Calculations on cubic Al3Cu (Pm-3m) with LDA yield a DOS within ~0.2 eV of E_F of 0.345 states/eV per atom and a Fermi-surface average of v_F of 12.87 10⁵ m/s.
With SCAN, we obtain for cubic BAs (F-43m) (uniaxially strained by +4.5% along [111]) a V/N of 14 Å³/atom. When unstrained BAs (F-43m) is measured, the volume is 13.63 Å³/atom (diffraction).